Simulation summary

[r²SCAN] Ti8MnCu3 [P4/mmm]: volume = 15.5 Å³/atom
[r²SCAN] intermetallic YNiCu3 [No. 63]: volume = 14.8 Å³/atom
[r²SCAN] GdAlH6 (gadolinium aluminum hydride) [No. 166]: volume = 8.6 Å³/atom
[r²SCAN] intermetallic Zr4NbNi5Sn5 [No. 160]: volume = 18.8 Å³/atom
[r²SCAN] Rb2SrCr3H12 (rubidium strontium chromium hydride) [No. 166]: volume = 12.7 Å³/atom
[r²SCAN] intermetallic Mg2ZnSn [No. 123]: volume = 20.2 Å³/atom
[r²SCAN+U] Ni3Mn2V(PO4)6 [R3]: volume = 11.9 Å³/atom
[r²SCAN+rVV10] La6As2P3S [No. 12]: volume = 27.9 Å³/atom
[r²SCAN+U] Np2ClF6 [No. 71]: volume = 15.6 Å³/atom
[r²SCAN+U+rVV10] K3InV2Cl9 [P-3m1]: volume = 28.0 Å³/atom
[r²SCAN] NdCrAsO [No. 129]: volume = 18.1 Å³/atom; vs experimental value: volume 17.49 Å³/atom (300 K, diffraction)
[r²SCAN+rVV10] potassium pentaselenide (K2Se5) [No. 12]: volume = 28.1 Å³/atom
[r²SCAN] intermetallic ScMg2Sn2 [No. 63]: volume = 22.8 Å³/atom
[r²SCAN] SrCoC (strontium cobalt carbide) [No. 14]: volume = 16.0 Å³/atom
[r²SCAN] intermetallic Ba6PdAgAu2 [No. 146]: volume = 43.8 Å³/atom
[r²SCAN] AgCu2GaS4 (silver copper gallium sulfide) [No. 31]: volume = 19.2 Å³/atom
[r²SCAN+rVV10] CsAgTiTe3 (cesium silver titanium telluride) [No. 11]: volume = 31.9 Å³/atom
[r²SCAN] Y5Sc [Cm]: volume = 32.2 Å³/atom
[r²SCAN] intermetallic La2Au9Zn3 [No. 21]: volume = 19.3 Å³/atom
[r²SCAN] RhSi64 (rhodium silicide) [No. 215]: volume = 19.9 Å³/atom
[r²SCAN+rVV10] Cs2AcBiSe4 [P2/m]: volume = 35.9 Å³/atom
[r²SCAN] intermetallic Sr3IrIn [No. 59]: volume = 35.7 Å³/atom
[r²SCAN+rVV10] C9H8Cl3NO2 [No. 2]: volume = 11.1 Å³/atom; vs experimental value: volume 11.89 Å³/atom (298 K, diffraction)
[r²SCAN+rVV10] Fr2AsBr5 [No. 107]: volume = 39.7 Å³/atom
[r²SCAN] TiNi3Ga2 [P-3m1]: volume = 12.3 Å³/atom
[r²SCAN+rVV10] CuI2Br4 [P1]: volume = 31.1 Å³/atom
[r²SCAN+rVV10] Rb2MnZr3S8 (rubidium manganese zirconium sulfide) [No. 160]: volume = 27.8 Å³/atom
[r²SCAN] intermetallic Ni2ZnGa2 [No. 164]: volume = 13.5 Å³/atom
[r²SCAN] intermetallic CaMg2Au4 [No. 71]: volume = 20.4 Å³/atom
[r²SCAN] Cs3V5O14 [P31m]: volume = 17.4 Å³/atom
[r²SCAN+U] CuNiP2O7 [No. 2]: volume = 10.6 Å³/atom
[r²SCAN] Ru6ZnP4 [P-6m2]: volume = 13.4 Å³/atom